crystal; space group; system; functional; average volume per atom [Å³ per atom]; experiment
triclinic Hf6O13Pb; P-1; -; DFT-r2SCAN; 12.4; -
Cu3TaTe4; P-43m; -; r2SCAN+rVV10; 25.7; -
triclinic Cr2Hf2O16ReV; P-1; -; r2SCAN+rVV10; 15.8; -
orthorhombic germanium(II) sulfide (GeS); Pmn21; -; r2SCAN+rVV10; 23.4; GeS (Pnma): volume = 20.48 Å³/atom (diffraction)
Zr2O; P-3m1; no spin; DFT-r2SCAN; 16.1; -
hexagonal MnNiSi; P-62m; -; DFT-r2SCAN; 12.1; -
hexagonal B3Ba2C15; P63/mmc; -; DFT-r2SCAN; 13.2; -
RbNi3In4; R-3m; -; r2SCAN+rVV10; 21.9; -